We ran PBE0@PBE on In2SeS (P-6m2) and found that its calculated direct gap Eg,dir is 1.736 eV.

We ran PBE0 on ordered Sc0.625Al0.375N (R-3m, #166) and found that its calculated direct gap Eg,dir is 3.431 eV.

When ScIn2GaO6 (R3, #146) (under uniaxial strain of -2.4% in the [11-20] direction) is calculated with rSCAN, the calculated direct gap Eg,dir is 3.408 eV.

When 2H-CuAlO2 (P63/mmc) is calculated with HSE06, the calculated direct gap Eg,dir is 3.945 eV.

We ran GW (G₀W₀@PBE) on FeMg3S8 (R-3, #148) and found that its calculated direct gap Eg,dir is 1.395 eV.

When InAl3PAs3 (Pm, #6) (under uniaxial strain of -2.4% in the [001] direction) is calculated with PBE0, the calculated direct gap Eg,dir is 2.627 eV.

When Al3As2P (P3m1, #156) is calculated with GW (G₀W₀@PBE), the calculated direct gap Eg,dir is 2.886 eV.

When 1T-hafnium diselenide (sheared by +1.5% between the [11-20] and [0001] axes) is calculated with GW (G₀W₀@PBE), the calculated direct gap Eg,dir is 2.095 eV. In the lab, unstrained HfSe2 (1T, P-3m1) shows a smallest direct gap of 2.02 eV (reflectivity).

We ran HSE06@PBE on RbNaBeF4 (P63, #173) (cell parameters taken from KNaBeF4) and found that its calculated direct gap Eg,dir is 8.758 eV.

We ran HSE06@PBE on AlTaO4 (C2/m) (-2% biaxial strain in the (001) plane) and found that its calculated direct gap Eg,dir is 6.373 eV.

We ran GW (G₀W₀@PBE) on ordered GaP0.5Sb0.5 (P-4m2, #115) and found that its calculated direct gap Eg,dir is 0.734 eV.

We ran rVV10+SOC on copper scandium oxide (Fm-3m, #225) (at a pressure of 8 GPa) and found that its calculated direct gap Eg,dir is 2.251 eV. Experimentally, CuScO2 (3-layer polytype, R-3m) at ambient pressure has an optical gap of 3.88 eV (powder, UV-vis absorption spectra).